Calculated properties

tetragonal W-Au compound WAu₄ [I4/m, No. 87] / r2SCAN / cell volume per atom 17 Å^3/atom
orthorhombic Te [P2₁2₁2₁, No. 19] / r2SCAN+D3(BJ) / cell volume per atom 34 Å^3/atom [experimental value: Te (P3121): volume 33.99 Å³/atom (diffraction)]
cubic Mn-Tl compound MnTl₁₂ [Im-3, No. 204] / r2SCAN / cell volume per atom 29 Å^3/atom
rhombohedral Sm₆TaO₁₂ (samarium tantalum oxide) [R-3, No. 148] / SevenNet-l3i5 (machine-learned potential) / cell volume per atom 15 Å^3/atom
rhombohedral Ta-W-Ti compound Ta₂W₃Ti₂ [R-3m, No. 166] / PBEsol / cell volume per atom 16 Å^3/atom
Cu3Ag [Pmm2] / PBEsol / cell volume per atom 13 Å^3/atom
GeSb2Te4 [R3m] / LDA / cell volume per atom 30 Å^3/atom
Tl2PdF3Cl [Amm2] / SevenNet-0 (machine-learned potential) / cell volume per atom 23 Å^3/atom
monoclinic BiSb₃Te₆ [C2, No. 5] / PBEsol / cell volume per atom 31 Å^3/atom
triclinic SrAg₂GeS₂Se₂ [P1, No. 1], -2% biaxial strain in the (010) plane / MACE-MPA-0 (machine-learned potential) / cell volume per atom 24 Å^3/atom
rhombohedral Fe-Mn-Pd compound Fe₂Mn₂Pd₃ [R3m, No. 160] / MACE-MPA-0 (machine-learned potential) (remark: not the ground state) / cell volume per atom 14 Å^3/atom
orthorhombic Fe-Ir compound Fe₃Ir₁₃ [Amm2, No. 38] / HSE06 / cell volume per atom 14 Å^3/atom
tetragonal Y-Zn-Ga compound Y₃ZnGa₂ [I4/mmm, No. 139], -3% biaxial strain in the (001) plane / SevenNet-0 (machine-learned potential) / cell volume per atom 23 Å^3/atom
orthorhombic ordered TaAs₀.₅P₀.₅ [Imm2, No. 44], Imm2 order with 33% unlike pairs / PBEsol / cell volume per atom 16 Å^3/atom
monoclinic ordered Sc₀.₅Ga₀.₅N [Cm, No. 8] / PBEsol / cell volume per atom 10 Å^3/atom
monoclinic Mg₂Sn₃ZnO₆ (magnesium tin zinc oxide) [Pm, No. 6] / r2SCAN+rVV10 / cell volume per atom 15 Å^3/atom